First-principles data

1. ordered Cd0.5Zn0.5S (space group P-4m2), +1.2% biaxial strain in the (001) plane: HSE06@PBE calculated minimum direct energy gap 2.528 eV
2. CaHgZnTe3 (space group P3m1): HSE06@PBE calculated minimum direct energy gap 1.171 eV
3. ordered In0.5Ga0.5N (space group P-4m2): PBE0 calculated minimum direct energy gap 1.983 eV [observed: In0.5Ga0.5N (alloy, wurtzite, P63mc): band gap = 1.75 eV (film, 295 K, optical absorption)]
4. diamond (carbon), +2% biaxial strain in the (001) plane, other dimensions held: DFT (LDA) calculated minimum direct energy gap 5.169 eV [observed: C (Fd-3m): smallest direct gap = 7.06 eV (extrapolated to 0 K, by spectroscopic ellipsometry, on type IIa diamond, or 7.14 eV by another analysis of the spectra)]
5. Mg2 N2 Pb1 (space group P-3m1): B3LYP (remark: doubtful: the step to a band edge, which was taken from another method's bands, may not hold here) calculated minimum direct energy gap 1.476 eV
6. Be1 S2 Zn1 (space group P-4m2), -2.4% uniaxial strain along [100]: HSEsol calculated minimum direct energy gap 3.965 eV
7. beta-lithium antimonide, at 1.5 GPa: SCAN calculated minimum direct energy gap 3.124 eV [observed: Li3Sb (Fm-3m): smallest direct gap = 3.1 eV (film, optical)]
8. ordered AlP0.5As0.5 (space group P-4m2), +2% biaxial strain in the (001) plane, other dimensions held: WC calculated minimum direct energy gap 1.320 eV
9. zinc-blende ZnTe, at 1 GPa: HSE06@PBE calculated minimum direct energy gap 2.313 eV [observed: ZnTe (F-43m) at ambient pressure: band gap = 2.39 eV (2 K)]
10. Ba1 Hg1 O2 (space group R-3m): PBE0@PBE calculated minimum direct energy gap 4.919 eV
11. 2H-silicon carbide: PBE0 calculated minimum direct energy gap 5.823 eV [observed: SiC (3C, F-43m): smallest direct gap = 6.0 eV (298 K)]
12. YPtSb (yttrium platinum antimonide) (space group F-43m): LDA (VWN) (remark: doubtful: the gap is so narrow that the bands may be crossed or inverted) calculated minimum direct energy gap 0.046 eV [observed: band gap = 0.16 eV (high-temperature resistivity)]